Computed values

skutterudite CoAs3, under +3% shear between [001] and [110] by PBE => energy relative to the unstrained cell 3.772 meV/atom, shear stress 2.279 GPa
ZnNi2O4 in Imma, under uniaxial strain of -2.25% in the [100] direction by r2SCAN => magnetic moment 0.12 μB per atom
TaNiSi2 in Pmn2_1 by LDA (VWN) => computed band gap 0.00 eV
PrVO3 in Pm-3m by PBEsol => largest spin moment on one atom 2.164 μB; vs observed: PrVO3 (P21/c): ordered moment 1.62 μB (single crystal, for Pr, 10 K, single-crystal neutron diffraction)